First-principles data

compound	symmetry	case	observed	method	remark	result
Pt$_{2}$MoSe$_{5}$Te	Cm, monoclinic	-	-	DFT-HSE06	-	calculated minimum direct band gap 0.493 eV
PbSrH$_{6}$	R$\bar{3}$, rhombohedral	-	-	DFT-HSE06	doubtful	calculated minimum direct band gap 1.981 eV
In$_{2}$NaAgSe$_{4}$	I$\bar{4}$2m, tetragonal	-	-	GW (G₀W₀@r2SCAN)	-	calculated minimum direct band gap 1.506 eV
F	Cmce, orthorhombic	at 8 GPa	-	rVV10	-	calculated minimum direct band gap 2.334 eV
Ga$_{3}$In$_{3}$P$_{2}$As$_{4}$	P3m1, trigonal	+2.4% biaxial strain in the (11-20) plane	-	N12-SX	-	calculated minimum direct band gap 0.521 eV
Al$_{4}$GaAsSb$_{4}$	Imm2, orthorhombic	-	-	evGW0@PBEsol	-	calculated minimum direct band gap 1.350 eV
ordered WSe$_{1.25}$S$_{0.75}$	Cm, monoclinic	+1.5% uniaxial strain along [010]	-	DFT (LDA)	-	calculated minimum direct band gap 1.418 eV
LN-type SnZnO$_{3}$	-	+1.5% biaxial strain in the (11-20) plane	unstrained SnZnO3 (R3c): band gap 3.4 eV	DFT-HSE06	-	calculated minimum direct band gap 2.946 eV; orientationally averaged effective hole mass (harmonic average) 2.180 m0; strain-induced change in total energy 4.573 meV per atom; avg. in-plane stress (+ = tension) 4.491 GPa
C$_{4}$HClN$_{2}$S$_{2}$	P2$_{1}$/c, monoclinic	at 1 GPa	-	HSEsol	-	calculated minimum direct band gap 2.219 eV
SeOH$_{2}$	Pca2$_{1}$, orthorhombic	-	-	HSE06+D3	-	calculated minimum direct band gap 3.488 eV; orientationally averaged effective hole mass (harmonic average) 1.899 m0
Zn$_{2}$Pb$_{2}$SSe$_{3}$	R3m, rhombohedral	-	-	DFT-PBEsol	-	calculated minimum direct band gap 1.089 eV
NiNa$_{2}$O$_{2}$	Immm, orthorhombic	-1.5% biaxial strain in the (100) plane	-	DFT (LDA)	-	calculated minimum direct band gap 1.014 eV
HgMg$_{3}$S$_{2}$Se$_{2}$	R3m, rhombohedral	on the lattice of Cd3HgS2Se2	-	GW (G₀W₀@r2SCAN)	-	calculated minimum direct band gap 2.104 eV
C$_{20}$F$_{18}$	C2, monoclinic	-	-	HSE06+D3	-	calculated minimum direct band gap 4.491 eV; orientationally averaged effective hole mass (harmonic average) 6.921 m0
In8Al2AsPSb8	C222	-	-	DFT-r2SCAN	-	calculated minimum direct band gap 0.316 eV
Cd$_{2}$OSe	I$\bar{4}$2d, tetragonal	-	-	DFT-HSE06	-	calculated minimum direct band gap 0.859 eV
C6H12N2O8	P-1	at 4 GPa	-	HISS	-	calculated minimum direct band gap 6.571 eV
beta-InSe	P6$_{3}$/mmc, hexagonal	-1% biaxial strain in the (0001) plane	unstrained InSe (P63/mmc): band gap 1.34 eV (single crystal, 17 K, optical absorption edge)	PBEsol0	-	calculated minimum direct band gap 1.873 eV
Be2Cd2Se3Te	C2	-	-	DFT-HSE06	-	calculated minimum direct band gap 2.450 eV
CdI2-type SiS$_{2}$	-	+2.25% shear strain between [0001] and [11-20]	-	rev-vdW-DF2	-	calculated minimum direct band gap 1.911 eV
Rb3KCu2P2	Pm	-	-	DFT-HSE06	-	calculated minimum direct band gap 1.889 eV
C$_{4}$H$_{6}$N$_{2}$O$_{4}$	P$\bar{1}$, triclinic	at 2 GPa	-	HSE06+D3(BJ)	-	calculated minimum direct band gap 4.720 eV; orientationally averaged effective hole mass (harmonic average) 3.990 m0
C16H12N8Se2	P-1	at 4.5 GPa	-	HSE06+D3	-	calculated minimum direct band gap 2.671 eV
tetragonal BiOBr	-	-4.5% biaxial strain in the (001) plane	unstrained BiOBr (P4/nmm): smallest direct gap 3.0 eV (293 K, optical absorption)	evGW0@r2SCAN	-	calculated minimum direct band gap 4.877 eV; median optical transition energy 7.741 eV